Crystal & Space group & Case & Functional & Result & lab value \\
\hline
Bi2O2Se & I4/mmm & - & PBEsol & volume 18.2 Å³ per atom & volume 18.49 Å³/atom (diffraction) \\
LaZnGe & #129 & - & HISS & lowest optical phonon at the zone centre (negative if imaginary) 42.17 cm⁻¹ & - \\
MgCd3Te4 & #156 & +1% uniaxial strain along [1-100] & PBEsol & lowest optical phonon at the zone centre (negative if imaginary) 23.17 cm⁻¹ & - \\
HfPtCuSi2 & I-4m2 & - & r2SCAN+rVV10 & density of states within about 0.2 eV of the Fermi level 0.228 states/eV per atom & - \\